{"compound": "Ti3Sn", "space_group": "Pm-3m", "system": "Ga substituting for Sn, 1 in 8", "method": "PET-MAD-S 1.6 (machine-learned potential)", "substitution energy [eV]": -0.04}
{"compound": "monoclinic Ru3Cu8", "space_group": "C2/m", "system": "Ag dopant on a Ru site (Ag(Ru)) (next to 11 Cu and 1 Ru), 1 in 9", "method": "LDA", "density of states within about 0.4 eV of the Fermi level [states/eV per atom]": 0.961}
{"compound": "monoclinic Ba3NF3(010)", "space_group": "P21/m", "system": "6.0 Å film", "method": "PBEsol", "electron affinity [eV]": 1.96}
{"compound": "CaNbBi2O8", "space_group": "Cmmm", "system": "(100) surface, 10.4 Å film", "method": "r²SCAN+D3(BJ)", "surface energy [J/m2]": 0.86}
{"compound": "tetragonal CoPd3", "space_group": "P4/mmm", "method": "r2SCAN", "remark": "doubtful: the cells may be in different spin or electronic states, so their differences needn't come from the stated change", "density of states within about 0.4 eV of the Fermi level [states/eV per atom]": 0.951, "spin polarisation near the Fermi level [%]": -53.22, "largest spin moment on one atom [μB]": 2.273, "lab value": "CoPd3 (alloy, Fm-3m): ordered moment 2 μB (for Co, neutron diffuse scattering)"}
{"compound": "Sc3Au2Cu", "space_group": "P4/mmm", "method": "SevenNet-0 (machine-learned potential)", "bulk modulus [GPa]": 97}
{"compound": "tetragonal Mg2TaPd9", "space_group": "P4/mmm", "system": "Cd dopant on a Mg site (Cd(Mg)), 1 in 8", "method": "PBEsol", "substitution energy [eV]": 0.83}
{"compound": "Sr2PdSn3", "space_group": "Fmmm", "system": "Pt substituting for Pd, 1 in 4", "method": "N12", "remark": "doubtful: it includes the strain energy of another functional's geometry", "substitution energy [eV]": -0.07}
{"compound": "orthorhombic Ti4Fe2As3", "space_group": "Amm2", "method": "r2SCAN", "lattice constant a [Å]": 3.469, "lattice constant b [Å]": 11.50, "lattice constant c [Å]": 6.601, "density [g/cm³]": 6.659, "mean distance to the nearest neighbour [Å]": 2.494, "mean distance from Ti to its 11 nearest neighbours [Å]": 2.781}
{"compound": "rhombohedral VMo2C2(11-20)", "space_group": "R-3m", "system": "10.3 Å film", "method": "r2SCAN", "density of states within about 0.2 eV of the Fermi level [states/eV per atom]": 0.669}
{"compound": "Sn4Ge11Si", "space_group": "P3m1", "system": "neutral Ge vacancy (site 6 of 11), 48-atom cell", "method": "HISS", "density of states within about 0.4 eV of the Fermi level [states/eV per atom]": 0.126}
{"compound": "rhombohedral ScVCr2O6", "space_group": "R3", "system": "neutral Cr antisite on the Sc site (Cr(Sc)), 40-atom cell", "method": "r²SCAN0", "theoretical widest gap near the Fermi level [eV]": 4.290, "theoretical gap between filled and empty levels [eV]": 4.290, "net spin moment of the cell [μB]": 13, "largest spin moment on one atom [μB]": 2.639}
{"compound": "hexagonal Ti4SiC2Sb", "space_group": "P-6m2", "system": "neutral Sb antisite on the Ti site (Sb(Ti)) (site 1 of 2), 32-atom cell, from the pure elements", "method": "LDA", "remark": "doubtful: it includes the strain energy of another functional's geometry", "formation energy [eV]": 4.73}
{"compound": "monoclinic Sr2Ag2In", "space_group": "C2/c", "method": "r2SCAN", "shortest distance between two atoms [Å]": 2.846}
{"compound": "cubic LiNiH3", "space_group": "Pm-3m", "method": "PBEsol+DMFT", "largest lasting moment of a d shell in the paramagnet [μB]": 0.029, "largest instantaneous moment of a d shell [μB]": 0.954}
{"compound": "orthorhombic MnFeAl2", "space_group": "Cmcm", "method": "r2SCAN", "density of states within about 0.2 eV of the Fermi level [states/eV per atom]": 0.572, "spin polarisation near the Fermi level [%]": -73.38, "largest spin moment on one atom [μB]": 2.973}
{"compound": "monoclinic C2NH8Br", "space_group": "P21/m", "system": "Te dopant on a Br site (Te(Br)), 1 in 4", "method": "AM05", "net spin moment of the cell [μB]": 1, "largest spin moment on one atom [μB]": 0.434}
{"compound": "hexagonal Nb4NiInC2(11-20)", "space_group": "P-6m2", "system": "6.2 Å film", "method": "HSE06", "theoretical band gap [eV]": 0.00}
{"compound": "Hf2SnSb3", "space_group": "P-4m2", "system": "neutral Sb vacancy (5-fold site), 24-atom cell, from the pure elements", "method": "SevenNet-0 (machine-learned potential)", "formation energy [eV]": 2.05}
{"compound": "monoclinic Ga6Te5Se", "space_group": "Cm", "system": "isolated sheet, 2 layers", "method": "r²SCAN+D3(BJ)", "remark": "doubtful", "electron affinity [eV]": 3.54}
{"compound": "tetragonal Lu2BiO2", "space_group": "I4/mmm", "method": "MACE-MPA-0 (machine-learned potential)", "lowest optical phonon at the zone centre (negative if imaginary) [cm⁻¹]": 13.06}
{"compound": "L12 UIr3(111)", "system": "4.6 Å film", "method": "HSE06", "theoretical band gap [eV]": 0.00, "lab value": "bulk UIr3 (AuCu3 type, Pm-3m): band gap 0 eV (a metal, no gap)"}
{"compound": "orthorhombic In5GaP4Sb2", "space_group": "C222", "method": "r2SCAN", "lattice constant a [Å]": 6.043, "lattice constant b [Å]": 18.13, "lattice constant c [Å]": 6.043}
{"compound": "TiNiAg", "space_group": "I4mm", "system": "(110) surface, 6.7 Å film", "method": "HSE06", "work function [eV]": 4.40}